First-principles data

Calculations on NiCuYB2C (I-4m2) with SevenNet-l3i5 (machine-learned potential) yield an elastic stiffness constant C44 of 39.53 GPa, an isotropic Poisson ratio (VRH) of 0.353, a longitudinal sound speed in the polycrystalline material of 6.115 km s⁻¹, an aggregate shear-wave velocity VS of 2.912 km s⁻¹ and a Debye temperature from elastic constants of 436.4 K.

Calculations on MnTiBaP2O (Pmmm) (on the lattice of BaTiMnAs2O) with BEEF-vdW yield a total magnetic moment per atom of 0.53 μB per atom.

With DFT-r2SCAN, we obtain for Zn3MoO6 (R3) (+2% biaxial strain in the (0001) plane) a unit-cell edge length a of 5.287 angstrom, a ρ of 5.612 g cm⁻³, an average nearest-neighbor distance ⟨dNN⟩ of 1.876 angstrom, a minimum first-shell distance around Mo of 1.783 angstrom and a largest Mo–ligand distance in the first coordination shell of 1.783 angstrom.

Calculations on Ti6AlSn (P4/mmm) with PET-OMAD-S (machine-learned potential) yield a lowest optical-branch frequency at the BZ center (negative for an imaginary mode) of 127.4 cm-1.

Calculations on Mg2AgRbSb2 (P4mm) with WC yield a computed Eg of 0.00 eV.

With mBJ, we obtain for Al2BeSiN4 (I-42m) (remark: doubtful) a reciprocal of the direction-averaged inverse hole effective mass of 0.793 mₑ.

With DFT-PBEsol, we obtain for Ta2Mg4O9 (P6_3/m) (remark: without LO-TO splitting) a highest optical phonon frequency at Γ of 824 cm-1. In the lab, Ta2Mg4O9 (P-3c1) shows a highest zone-centre phonon of 823 cm⁻¹ (powder, 84 K, Raman scattering).

Calculations on WB2 (R-3m) with DFT-PBEsol yield a DOS within ~0.2 eV of EF of 0.297 states/eV per atom.

Calculations on Au7Ni (Fm-3m) with DFT (LDA) yield a DOS within ~0.2 eV of EF of 0.384 states/eV per atom.

Calculations on SnHf2Pb3O9 (P3m1) with DFT-r2SCAN yield a formation energy from the elements of -2.38 eV per atom.

Calculations on germanium dioxide (GeO2) (P1) with DSH yield a computed Eg of 8.73 eV. In the lab, GeO2 (amorphous) shows an optical gap of 5.6 eV (absorption edge, fused glass).

With PET-OMAD-S (machine-learned potential), we obtain for AlScPAs (P-4m2) a lowest optical-branch frequency at the BZ center (negative for an imaginary mode) of 21.31 cm-1.

Calculations on V3Ge2Sn (P3m1) with PBEsol+DMFT yield a computed Eg of 0.00 eV.

With DFT-PBEsol, we obtain for InY2SbO7 (Ama2) a B0 of 163 GPa.

Calculations on NbW2Ta (C2/m) with DFT-PBEsol yield a formation energy from the elements of -0.06 eV per atom.

Calculations on Sn3RhCa (I4mm) with PET-OMAD-S (machine-learned potential) yield a VRH shear modulus G of 7.41 GPa, a polycrystalline Young's modulus (Hill) of 21.47 GPa, an elastic stiffness constant C11 of 72.90 GPa, an elastic stiffness constant C12 of 61.97 GPa, an elastic stiffness constant C13 of 67.27 GPa and an elastic stiffness constant C33 of 91.00 GPa.